First-principles data

Calculations on tetragonal Ta2Se (space group No. 129) ((001)-plane biaxial strain: -2%) with HSE06+D3(BJ) yield a calculated band gap of 0.00 eV. In experiments on unstrained Ta2Se (P4/nmm), the band gap is 0 eV (a metal, no gap).
With HSE06+D3(BJ), we obtain for orthorhombic GeSeTe (space group No. 71) a density of states within about 0.2 eV of the Fermi level of 0.128 states/eV per atom.
With HSE06, we obtain for Mn3Si2Te6 (space group P-31c) (at 6 GPa) (remark: not the ground state) a largest spin moment on one atom of 4.050 μB. In the lab, Mn3Si2Te6 (P-31c) at ambient pressure shows an ordered moment of 4.2 μB (single crystal, for Mn, 4 K, single-crystal neutron diffraction).
With PBEsol+SOC, we obtain for trigonal MnIr3Al2 (space group No. 164) (at a pressure of 10 GPa) a calculated band gap of 0.00 eV.
With MACE-MPA-0+D3(BJ) (machine-learned potential), we obtain for orthorhombic Sc2LiAgSe4 (space group No. 46) a volume of 20.7 Å³/atom.
Calculations on monoclinic Ga2F3 (space group No. 12) (at a pressure of 8 GPa) with PBEsol yield a volume of 12.5 Å³/atom.
Calculations on hexagonal Y2CN2O2 (space group No. 194) with WC yield a calculated band gap of 3.94 eV.
With r²SCAN, we obtain for Ti10FeCo (space group I4/mmm) a volume of 15.8 Å³/atom.
With HSE06, we obtain for orthorhombic PbCu2SiTe4 (space group No. 23) a calculated smallest direct gap of 0.702 eV and a median energy of the optical transitions of 3.466 eV.
Calculations on monoclinic TlAg2AuS2 (space group No. 15) with HSE06 yield a calculated smallest direct gap of 1.948 eV.
Calculations on In2ZnSiO4 (space group C2/m) (+4.5% biaxial strain in the (001) plane) with r²SCAN yield a longest distance from In to its first shell of neighbours of 2.467 Å and a strain normal to the (001) plane of -2.445 %.
Calculations on monoclinic RhCo2Pt2 (space group No. 12) with PBEsol+SOC yield a magnetic moment of 0.97 μB/atom.
Calculations on tetragonal CoPt4Ni3 (space group No. 139) with TPSS yield a magnetic moment of 0.69 μB/atom.
Calculations on monoclinic PtNb2S6 (space group No. 12) ((001)-plane biaxial strain: -1.2%) with r²SCAN+D3(BJ) yield a volume of 18.8 Å³/atom.
Calculations on trigonal Sc2CI2 (space group No. 164) ((0001)-plane biaxial strain: -0.5%) with M06-SX yield a calculated band gap of 0.82 eV.
Calculations on θ-Al2Cu (space group I4/mcm) (+1.2% biaxial strain in the (100) plane) with EAM (force field) yield an energy relative to the unstrained cell of 2.921 meV/atom and a mean in-plane stress, positive in tension of 2.571 GPa.
With SevenNet-0 (machine-learned potential), we obtain for tetragonal ZrNiAgSi2 (space group No. 119) (remark: without LO-TO splitting) a highest zone-center phonon of 531 cm-1.
Calculations on orthorhombic TiRu6Si5 (space group No. 65) (-1% uniaxial strain parallel to [010]) with HSE06 yield a calculated band gap of 0.00 eV.
With optPBE-vdW, we obtain for RbCrSe2 (space group R-3m) (spins parallel) a volume of 25.3 Å³/atom.
With HSEsol, we obtain for hexagonal Fe3Sn (space group No. 194) (biaxially strained by +1% in the (10-10) plane, cell otherwise fixed) (remark: doubtful) an energy relative to the unstrained cell of 2.717 meV/atom and a mean in-plane stress, positive in tension of 2.918 GPa.
Calculations on LiSb3O4Br2 (space group Amm2) with r²SCAN+D4 yield a lowest optical phonon at the zone centre (negative if imaginary) of 65.79 cm⁻¹, a mean electronic relative permittivity of 5.771 and a long-wavelength refractive index (mean over directions) of 2.402.
Calculations on cubic perovskite KMnCl3 with PBEsol (remark: doubtful) yield an electron effective mass of 2.73 m_e.
Calculations on cubic CrIr3 (space group No. 221) (+1.5% uniaxial strain parallel to [111]) with PBEsol+DMFT yield a calculated band gap of 0.00 eV.
Calculations on cubic spinel ZnGa2O4 (+0.8% uniaxial strain parallel to [001]) with HSE06 yield an electron effective mass of 0.27 m_e.